Computed values

B$_{4}$Zr$_{3}$ [Immm]; r2SCAN+rVV10; formation energy from the elements -0.9 eV/atom
BiSeI [C2/m]; RS-DDH; theoretical E$_{g}$ (direct) 2.044 eV; vs experiment: BiSeI (Pnma): smallest direct gap = 1.39 eV (film, room-temperature photoluminescence peak)
N$_{2}$SiZn [I$\bar{4}$2d], ε$_{biax}$ = +1.2% in the (001) plane; HSE06; theoretical electronic band gap 4.5 eV
ZrVInC [P-3m1]; PBEsol (remark: without LO-TO splitting); highest optical phonon frequency at Γ 650 cm-1
AgAlSe$_{4}$Si [I$\bar{4}$]; RPA@r2SCAN; formation energy from the elements -0.7 eV/atom
MoTa$_{8}$W$_{3}$ [Immm]; PBEsol+DMFT; largest lasting magnetic moment of any d shell in the paramagnetic regime 0.063 μB; highest instantaneous on-site magnetic moment of the d electrons 1.718 μB; effective mass enhancement 1.007
Ni$_{2}$V$_{3}$ [I4/mmm], uniaxially strained by -1% along [001]; vdW-DF3-opt1; theoretical electronic band gap 0.0 eV
Co$_{4}$LaY$_{3}$ [Imm2]; r2SCAN; mean density of states in a window of roughly ±0.4 eV centred on E$_{F}$ 0.555 states/eV per atom; spin polarization near the Fermi level 5.44 %; max. Γ phonon freq. (computed cell) 331.5 cm-1; maximum atom-resolved spin moment 1.263 μB; mixing energy relative to LaCo and YCo in the P63/mmc structure 5.446 meV per atom